First-principles data

LDA (VWN) run on CsRbLi4BiSb (Pmm2) finished: calculated bandgap energy = 0.37 eV
SG4 run on Sr4Sb2O (I4mm) finished: V/N = 30.0 Å³ per atom
r²SCAN run on ordered Cd0.5Zn0.5Te (P3m1) finished: lowest optical phonon frequency at Γ (imaginary shown as negative) = 20.44 cm^-1, mean phonon thermal conductivity κ_ph at a temperature of 300 K = 4.054 W/m-K, basal-plane (⊥ c) lattice thermal conductivity at T = 300 K = 4.426 W/m-K, Tr(κ_L)/3 at 300 K with zero isotopic mass variance = 4.137 W/m-K [experimental value: Cd0.5Zn0.5Te (alloy, F-43m): thermal conductivity = 2.473 W/(m K) (295 K, photopyroelectric diffusivity and effusivity)]
GGA-PBEsol run on B2Al4P3As3 (P3m1) (remark: without LO-TO splitting) finished: highest-frequency Γ mode without LO–TO splitting = 639 cm^-1
PET-OMat-S (machine-learned potential) run on Fe2In3 (P-3m1) (remark: without LO-TO splitting) finished: highest-frequency Γ mode without LO–TO splitting = 226 cm^-1
r²SCAN+rVV10 run on Ag5Al (P4/mmm), +1.5% uniaxial strain along [100] finished: mean density of states in a window of roughly ±0.2 eV centred on E_F = 0.274 states/eV per atom
r²SCAN run on MgTaCu2 (Fm-3m) finished: elastic stiffness c44 = 93.26 GPa, polycrystalline Poisson's ratio ν (Hill average) = 0.302, longitudinal sound speed in the polycrystalline material = 4.930 km/s, S-wave velocity of the polycrystalline material = 2.623 km/s, Debye temperature from elastic wave velocities = 356.9 K
PET-OMat-S (machine-learned potential) run on RuAu3 (Pm-3m) finished: longitudinal sound speed in the polycrystalline material = 3.207 km/s, S-wave velocity of the polycrystalline material = 1.182 km/s, Debye temperature from elastic wave velocities = 155.4 K
OFR2 run on TaNb3AsSb3 (Pmm2) finished: V/N = 20.0 Å³ per atom
HSE06 run on Ag2ScGe (P4/mmm) (remark: without LO-TO splitting) finished: highest-frequency Γ mode without LO–TO splitting = 237 cm^-1
N12 run on Cs2NaLuI6 (Fm-3m) finished: V/N = 45.1 Å³ per atom
vdW-DF3-opt2 run on chromium hexafluoride (R-3), at 1 GPa finished: calculated bandgap energy = 1.89 eV
LDA run on YMnRuSi2 (I-4m2) finished: calculated bandgap energy = 0.00 eV
GGA-PBEsol run on B2AsP (R3m), 2 + 2 superlattice finished: V/N = 12.5 Å³ per atom
DSH run on chalcopyrite magnesium silicon phosphide, +2.25% shear strain between [100] and [001] finished: calculated bandgap energy = 2.17 eV [experimental value: unstrained MgSiP2 (chalcopyrite, I-42d): band gap = 2.03 eV]
GGA-PBEsol run on LiBeAs (P63mc) finished: lowest optical phonon frequency at Γ (imaginary shown as negative) = 138.7 cm^-1
MS1 run on ordered CdS0.5Se0.5 (R3m), -3% biaxial strain in the (0001) plane finished: E(ε) − E(0) = 15.29 meV per atom, half-trace of the in-plane stress tensor (compression negative) = -2.856 GPa
PBEsol+DMFT run on vanadium digermanide (Fddd) finished: max. long-lived d moment (PM state) = 0.349 Bohr magnetons, largest instantaneous d-electron local moment = 1.921 Bohr magnetons, quasiparticle mass enhancement = 1.325
GGA-PBEsol run on Fe6AlGe (P4/mmm) (remark: without LO-TO splitting) finished: highest-frequency Γ mode without LO–TO splitting = 362 cm^-1
r²SCAN run on dreyerite (bismuth vanadate) finished: V/N = 14.4 Å³ per atom [experimental value: volume = 14.63 Å³/atom (diffraction)]
optPBE-vdW run on Cu4Sn (I4/m) finished: mean density of states in a window of roughly ±0.4 eV centred on E_F = 0.280 states/eV per atom, frequency of the highest optical mode at Γ in the computed cell = 185.6 cm^-1
HSE06 run on lutetium niobate (P21/c) finished: calculated bandgap energy = 3.56 eV
MACE-MPA-0 (machine-learned potential) run on ScIn2AlN4 (P2/m) finished: lowest optical phonon frequency at Γ (imaginary shown as negative) = 103.3 cm^-1
HSE06 run on L12 YAl3 (Pm-3m) finished: mean density of states in a window of roughly ±0.2 eV centred on E_F = 0.256 states/eV per atom, average Fermi velocity = 9.605 10⁵ m/s
LDA run on Mg2Ag6B (Fm-3m) finished: mean density of states in a window of roughly ±0.2 eV centred on E_F = 0.245 states/eV per atom
GGA-PBEsol run on Ba3SiSe3SO (Cm) finished: average high-frequency dielectric constant = 5.277, directionally averaged long-wavelength refractive index = 2.297
GGA-PBEsol run on Ba3S2Te (P-3m1) finished: electron effective mass m* = 0.40 m0
optB86b-vdW run on ScNb2Al (P4/mmm) (remark: doubtful) finished: average Fermi velocity = 2.625 10⁵ m/s
GGA-PBEsol run on Ti4Ir3PtGe4 (P-43m) finished: incompressibility = 174 GPa
PET-OMat-S (machine-learned potential) run on Y2HfN3 (P-3m1) finished: V/N = 13.5 Å³ per atom
HSE06 run on La3YO4F4 (I4mm) (remark: doubtful: it includes the strain energy of another functional's geometry) finished: alloy formation enthalpy from the P4/nmm parent compounds YOF and LaOF = 16.88 meV per atom
r²SCAN run on LaCuSi (P63/mmc), -4.5% uniaxial strain along [11-20] finished: V/N = 21.2 Å³ per atom [experimental value: unstrained LaCuSi (P63/mmc): volume = 21.41 Å³/atom (diffraction)]